First-principles data

crystal, space group, case, functional, calculated largest energy gap near the Fermi level [eV], calculated HOMO-LUMO gap [eV], total magnetic moment per cell [μ_B], largest single-site spin moment (m_max) [μ_B], measured
Ba2ScTaO6, Amm2, "P substituting for O (next to 2 Ta), 8.33% P", r2SCANh, 0.797, 0.096, 1, 0.376, "undoped Ba2ScTaO6 (Fm-3m): band gap = 4.66 eV (powder, diffuse reflectance)"